Calculated properties

Formula  Space group  observed  Method  Calculated Eg^dir [eV]
beryllium aluminum fluoride (Be2AlF7)  I4/mmm  -  r2SCAN  8.64
yttrium copper oxide (YCu3O6)  C2/m  -  r2SCAN  0.97
cesium thallium silver selenide (CsTlAg2Se2)  P-3m1  -  HSE06  1.04
Rb2PtI6  Fm-3m  optical gap = 1.33 eV (powder)  HSE06  1.21